DFT results

phonons alone in r²SCAN, at 300 K gives Mo<sub>2</sub>C (dimolybdenum carbide) [P-31m, No. 162] an electronic mean free path ℓ at T = 300 K from r²SCAN, with any spin–orbit coupling correction included of 2.2 nm and a phonon-limited electrical resistivity at 300 K (r2SCAN, including any spin-orbit correction) of 48.68 micro-ohm cm.
phonons alone in r²SCAN, at 300 K predicts that Na<sub>3</sub>CdIn [P2<sub>1</sub>/m, No. 11] has an electronic mean free path ℓ at T = 300 K from r²SCAN, with any spin–orbit coupling correction included of 9.1 nm and a resistivity due to electron-phonon scattering at 300 K of 26.80 micro-ohm cm.
phonons alone in r²SCAN, at 300 K predicts that NiPdSi2 [P21/m] has an electronic mean free path ℓ at T = 300 K from r²SCAN, with any spin–orbit coupling correction included of 9.0 nm and a phonon-limited electrical resistivity at 300 K (r2SCAN, including any spin-orbit correction) of 15.64 micro-ohm cm.
phonons alone in r²SCAN, at 300 K gives SrGaGe [P6<sub>3</sub>/mmc, No. 194] an electronic mean free path ℓ at T = 300 K from r²SCAN, with any spin–orbit coupling correction included of 3.0 nm and a resistivity due to electron-phonon scattering at 300 K of 105.36 micro-ohm cm.
phonons alone in r²SCAN, at 300 K predicts that ordered Zr<sub>0.75</sub>Ti<sub>0.25</sub>N [R-3m, No. 166] has an electronic mean free path ℓ at T = 300 K from r²SCAN, with any spin–orbit coupling correction included of 4.0 nm and a phonon-limited electrical resistivity at 300 K (r2SCAN, including any spin-orbit correction) of 21.77 micro-ohm cm.
the Boltzmann equation for a metal (on r²SCAN's electron-phonon coupling, with PBEsol's spin-orbit correction) gives Ca<sub>2</sub>Pt<sub>7</sub>HgP<sub>3</sub> [I-4m2, No. 119] an electronic mean free path ℓ at T = 300 K from r²SCAN, with any spin–orbit coupling correction included of 4.1 nm, a resistivity due to electron-phonon scattering at 300 K of 90.09 micro-ohm cm, a r2SCAN resistivity of a square wire of width 8 nm at 300 K, including any spin-orbit correction of 95.2 micro-ohm cm, a Drude relaxation time at 300 K (r2SCAN, with any spin-orbit correction) of 10.1 fs, a r2SCAN electrical resistivity anisotropy ratio (max/min, including any SOC correction) of 4.94 and a minimum over directions of the phonon-limited resistivity ρ at 300 K (r2SCAN, with SOC correction if any) of 66.14 micro-ohm cm.
phonons alone in r²SCAN, at 300 K predicts that LiTiGa<sub>6</sub> [P4/mmm, No. 123] has an electronic mean free path ℓ at T = 300 K from r²SCAN, with any spin–orbit coupling correction included of 8.7 nm and a phonon-limited electrical resistivity at 300 K (r2SCAN, including any spin-orbit correction) of 20.97 micro-ohm cm.
the Boltzmann equation for a metal (on r²SCAN's electron-phonon coupling, with PBEsol's spin-orbit correction) predicts that PtPb<sub>2</sub> [Fm-3m, No. 225] has an electronic mean free path ℓ at T = 300 K from r²SCAN, with any spin–orbit coupling correction included of 6.9 nm, a phonon-limited electrical resistivity at 300 K (r2SCAN, including any spin-orbit correction) of 21.33 micro-ohm cm, a r2SCAN resistivity of a square wire of width 8 nm at 300 K, including any spin-orbit correction of 30.0 micro-ohm cm, a Drude relaxation time at 300 K of 7.27 fs, a r2SCAN electrical resistivity anisotropy ratio (max/min, including any SOC correction) of 1.00 and a minimum over directions of the phonon-limited resistivity ρ at 300 K (r2SCAN, with SOC correction if any) of 21.33 micro-ohm cm.
phonons alone in r²SCAN, at 300 K gives La<sub>3</sub>NiGa [C2/m, No. 12] an electronic mean free path ℓ at T = 300 K from r²SCAN, with any spin–orbit coupling correction included of 1.1 nm and a phonon-limited electrical resistivity at 300 K (r2SCAN, including any spin-orbit correction) of 275.27 micro-ohm cm.
phonons alone in r²SCAN, at 300 K predicts that CaRhIn4 [Pmma] has an electronic mean free path ℓ at T = 300 K from r²SCAN, with any spin–orbit coupling correction included of 17.4 nm and a phonon-limited electrical resistivity at 300 K (r2SCAN, including any spin-orbit correction) of 18.21 micro-ohm cm.
the Boltzmann equation for a metal (on r²SCAN's electron-phonon coupling, with PBEsol's spin-orbit correction) predicts that NiAs-type scandium monotelluride [P6<sub>3</sub>/mmc, No. 194] has an electronic mean free path ℓ at T = 300 K from r²SCAN, with any spin–orbit coupling correction included of 4.8 nm, a resistivity due to electron-phonon scattering at 300 K of 43.62 micro-ohm cm, a r2SCAN resistivity of a square wire of width 8 nm at 300 K, including any spin-orbit correction of 38.3 micro-ohm cm, a Drude relaxation time at 300 K (r2SCAN, with any spin-orbit correction) of 11.5 fs, a r2SCAN electrical resistivity anisotropy ratio (max/min, including any SOC correction) of 2.16 and a minimum over directions of the phonon-limited resistivity ρ at 300 K (r2SCAN, with SOC correction if any) of 28.00 micro-ohm cm.
the Boltzmann equation for a metal (on r²SCAN's electron-phonon coupling, with PBEsol's spin-orbit correction) gives LuPt [Pnma] an electronic mean free path ℓ at T = 300 K from r²SCAN, with any spin–orbit coupling correction included of 7.5 nm, a phonon-limited electrical resistivity at 300 K (r2SCAN, including any spin-orbit correction) of 25.40 micro-ohm cm, a r2SCAN resistivity of a square wire of width 8 nm at 300 K, including any spin-orbit correction of 32.2 micro-ohm cm, a Drude relaxation time at 300 K of 13.4 fs, a r2SCAN electrical resistivity anisotropy ratio (max/min, including any SOC correction) of 2.05 and a minimum over directions of the phonon-limited resistivity ρ at 300 K (r2SCAN, with SOC correction if any) of 18.64 micro-ohm cm.
phonons alone in r²SCAN, at 300 K gives FeB-type titanium monosilicide [Pnma, No. 62] an electronic mean free path ℓ at T = 300 K from r²SCAN, with any spin–orbit coupling correction included of 16.0 nm and a resistivity due to electron-phonon scattering at 300 K of 20.86 micro-ohm cm. In the lab, it shows a resistivity of 60 μΩ cm (300 K).
the Boltzmann equation for a metal (on r²SCAN's electron-phonon coupling, with PBEsol's spin-orbit correction) predicts that NaAc3Se4 [Pm-3m] has an electronic mean free path ℓ at T = 300 K from r²SCAN, with any spin–orbit coupling correction included of 11.3 nm, a resistivity due to electron-phonon scattering at 300 K of 22.45 micro-ohm cm, a r2SCAN resistivity of a square wire of width 8 nm at 300 K, including any spin-orbit correction of 40.3 micro-ohm cm, a Drude relaxation time at 300 K (r2SCAN, with any spin-orbit correction) of 12.9 fs, a r2SCAN electrical resistivity anisotropy ratio (max/min, including any SOC correction) of 1.00 and a minimum over directions of the phonon-limited resistivity ρ at 300 K (r2SCAN, with SOC correction if any) of 22.45 micro-ohm cm.
the Boltzmann equation for a metal (on r²SCAN's electron-phonon coupling, with PBEsol's spin-orbit correction) predicts that HfTi<sub>2</sub>C<sub>3</sub> [Immm, No. 71] has an electronic mean free path ℓ at T = 300 K from r²SCAN, with any spin–orbit coupling correction included of 20.0 nm, a resistivity due to electron-phonon scattering at 300 K of 15.67 micro-ohm cm, a r2SCAN resistivity of a square wire of width 8 nm at 300 K, including any spin-orbit correction of 43.0 micro-ohm cm, a Drude relaxation time at 300 K (r2SCAN, with any spin-orbit correction) of 24.8 fs, a r2SCAN electrical resistivity anisotropy ratio (max/min, including any SOC correction) of 1.07 and a minimum over directions of the phonon-limited resistivity ρ at 300 K (r2SCAN, with SOC correction if any) of 15.25 micro-ohm cm.
phonons alone in r²SCAN, at 300 K gives H-phase Ti<sub>2</sub>AlN an electronic mean free path ℓ at T = 300 K from r²SCAN, with any spin–orbit coupling correction included of 8.3 nm and a phonon-limited electrical resistivity at 300 K (r2SCAN, including any spin-orbit correction) of 17.93 micro-ohm cm.
the Boltzmann equation for a metal (on r²SCAN's electron-phonon coupling, with PBEsol's spin-orbit correction) gives Ti<sub>3</sub>Ta<sub>2</sub>C<sub>4</sub> [C2/m, No. 12] an electronic mean free path ℓ at T = 300 K from r²SCAN, with any spin–orbit coupling correction included of 7.4 nm, a phonon-limited electrical resistivity at 300 K (r2SCAN, including any spin-orbit correction) of 34.23 micro-ohm cm, a r2SCAN resistivity of a square wire of width 8 nm at 300 K, including any spin-orbit correction of 42.1 micro-ohm cm, a Drude relaxation time at 300 K (r2SCAN, with any spin-orbit correction) of 17.2 fs, a r2SCAN electrical resistivity anisotropy ratio (max/min, including any SOC correction) of 2.21 and a minimum over directions of the phonon-limited resistivity ρ at 300 K (r2SCAN, with SOC correction if any) of 24.99 micro-ohm cm.
the Boltzmann equation for a metal (on r²SCAN's electron-phonon coupling, with PBEsol's spin-orbit correction) gives Zr6OsSb2 [P-62m] an electronic mean free path ℓ at T = 300 K from r²SCAN, with any spin–orbit coupling correction included of 1.4 nm, a phonon-limited electrical resistivity at 300 K (r2SCAN, including any spin-orbit correction) of 166.98 micro-ohm cm, a r2SCAN resistivity of a square wire of width 8 nm at 300 K, including any spin-orbit correction of 87.4 micro-ohm cm, a Drude relaxation time at 300 K (r2SCAN, with any spin-orbit correction) of 3.6 fs, a resistivity anisotropy ρ<sub>max</sub>/ρ<sub>min</sub> of 4.13 and a lowest principal resistivity ρ<sub>min</sub> at 300 K (phonon scattering only) of 82.61 micro-ohm cm.
the Boltzmann equation for a metal (on r²SCAN's electron-phonon coupling, with PBEsol's spin-orbit correction) gives Zr2SiSb3 [P-4m2] an electronic mean free path ℓ at T = 300 K from r²SCAN, with any spin–orbit coupling correction included of 9.8 nm, a phonon-limited electrical resistivity at 300 K (r2SCAN, including any spin-orbit correction) of 32.61 micro-ohm cm, a r2SCAN resistivity of a square wire of width 8 nm at 300 K, including any spin-orbit correction of 50.0 micro-ohm cm, a Drude relaxation time at 300 K (r2SCAN, with any spin-orbit correction) of 14.6 fs, a r2SCAN electrical resistivity anisotropy ratio (max/min, including any SOC correction) of 5.81 and a minimum over directions of the phonon-limited resistivity ρ at 300 K (r2SCAN, with SOC correction if any) of 23.61 micro-ohm cm.
phonons alone in r²SCAN, at 300 K predicts that Y<sub>3</sub>GeSe<sub>2</sub> [Immm, No. 71] has an electronic mean free path ℓ at T = 300 K from r²SCAN, with any spin–orbit coupling correction included of 11.6 nm and a resistivity due to electron-phonon scattering at 300 K of 20.01 micro-ohm cm.
phonons alone in r²SCAN, at 300 K gives L12 Zr<sub>3</sub>Al an electronic mean free path ℓ at T = 300 K from r²SCAN, with any spin–orbit coupling correction included of 4.3 nm and a phonon-limited electrical resistivity at 300 K (r2SCAN, including any spin-orbit correction) of 36.51 micro-ohm cm.
the Boltzmann equation for a metal (on r²SCAN's electron-phonon coupling, with PBEsol's spin-orbit correction) predicts that ZrSi2-type hafnium digermanide has an electronic mean free path ℓ at T = 300 K from r²SCAN, with any spin–orbit coupling correction included of 9.1 nm, a resistivity due to electron-phonon scattering at 300 K of 29.16 micro-ohm cm, a r2SCAN resistivity of a square wire of width 8 nm at 300 K, including any spin-orbit correction of 43.0 micro-ohm cm, a Drude relaxation time at 300 K (r2SCAN, with any spin-orbit correction) of 13.1 fs, a r2SCAN electrical resistivity anisotropy ratio (max/min, including any SOC correction) of 3.19 and a minimum over directions of the phonon-limited resistivity ρ at 300 K (r2SCAN, with SOC correction if any) of 22.17 micro-ohm cm. As measured, HfGe2 (Cmcm) has a resistivity of 170 μΩ cm (polycrystal, 293 K, four-probe).
phonons alone in r²SCAN, at 300 K gives Sc<sub>2</sub>B<sub>3</sub>C<sub>2</sub> [Cmmm, No. 65] an electronic mean free path ℓ at T = 300 K from r²SCAN, with any spin–orbit coupling correction included of 7.1 nm and a phonon-limited electrical resistivity at 300 K (r2SCAN, including any spin-orbit correction) of 21.58 micro-ohm cm.
phonons alone in r²SCAN, at 300 K predicts that Nb<sub>2</sub>AlC MAX phase [P6<sub>3</sub>/mmc, No. 194] has an electronic mean free path ℓ at T = 300 K from r²SCAN, with any spin–orbit coupling correction included of 8.8 nm and a resistivity due to electron-phonon scattering at 300 K of 16.22 micro-ohm cm. In experiments on Nb2AlC (P63/mmc), the resistivity is 29 μΩ cm (300 K).